{"compound": "Ga3SeS2", "system": "sheet", "method": "PBE", "average nearest-neighbour interatomic distance [angstrom]": 2.381, "thickness d from the bottommost to the topmost atom [angstrom]": 5.036, "lattice parameter a [angstrom]": 3.710, "lattice parameter b [angstrom]": 22.00, "average nearest-neighbor distance around Se (CN = 3) [angstrom]": 2.498, "average nearest-neighbor distance around S (CN = 3) [angstrom]": 2.373}
{"compound": "cubic Rb2MoAgCl6", "space_group": "Fm-3m", "system": "neutral Rb vacancy, 30-atom cell, from the pure elements", "method": "MACE-MPA-0 (machine-learned potential)", "E_form [eV]": 3.08}
{"compound": "alpha-cristobalite silica(100) surface", "system": "10.2 Å film", "lab value": "SiO2 (amorphous): electron affinity 0.9 eV (298 K)", "method": "PBE", "CBM depth below vacuum [eV]": 4.81}
{"compound": "monoclinic NiCu6", "space_group": "C2/m", "method": "PBE", "formation energy from the elements [eV atom⁻¹]": 0.00}
{"compound": "trigonal ordered Mg0.25Zn0.75O(11-20) surface", "space_group": "P3m1", "system": "8.1 Å film", "lab value": "Mg0.25Zn0.75O (alloy, P63mc): band gap 3.83 eV (film, optical absorption)", "method": "PBE", "calculated band gap [eV]": 1.69}
{"compound": "tetragonal ordered In0.25Al0.75As", "space_group": "I4/mmm", "system": "Si at the Al position (site 2 of 2), 1 in 12", "method": "PBEsol", "lattice parameter a [angstrom]": 5.368, "cell length c [angstrom]": 10.72, "average nearest-neighbor distance at the 6-coordinate dopant site [angstrom]": 2.583, "atomic volume change ΔΩ/Ω_0 [%]": -0.297}
{"compound": "Al2InGa9N12", "space_group": "P31m", "method": "GFN1-xTB (tight binding)", "arithmetic mean of the Voigt and Reuss shear moduli [GPa]": 47.73, "Young's modulus (Voigt–Reuss–Hill average) [GPa]": 122.0, "highest zone-center phonon frequency of the computed cell [cm-1]": 542.3, "E_mix (ref. InGa3N4 and AlGa3N4, both P3m1) [meV atom⁻¹]": -25.43, "polycrystalline Poisson's ratio ν (Hill average)": 0.279, "empirical Vickers hardness estimate [GPa]": 7.207}
{"compound": "trigonal hafnium ditelluride", "space_group": "P-3m1", "system": "vanadium at the Hf position, 1 in 9", "method": "PBE", "density of states N(E) averaged over approximately E_F ± 0.4 eV [states/eV per atom]": 0.337, "spin polarization near the Fermi level [%]": 25.83, "total spin moment per cell [μ_B]": 1.726, "largest local spin magnetic moment μ_spin [μ_B]": 1.833}
{"compound": "orthorhombic TiVO4(010) surface", "space_group": "Cmmm", "system": "13.0 Å film", "method": "PBEsol", "vacuum work function [eV]": 5.32}
{"compound": "β-InGaO3(100) surface", "system": "12.7 Å film", "method": "r²SCANh", "CBM depth below vacuum [eV]": 4.25}
{"compound": "tellurium", "system": "(0001) film, about 14 Å thick, with Se for the outermost Te", "method": "PBEsol+D3(BJ)", "calculated band gap [eV]": 0.00}
{"compound": "trigonal Ge5Si2C(11-20) surface", "space_group": "P3m1", "system": "7.5 Å film", "method": "LDA", "CBM depth below vacuum [eV]": 4.63}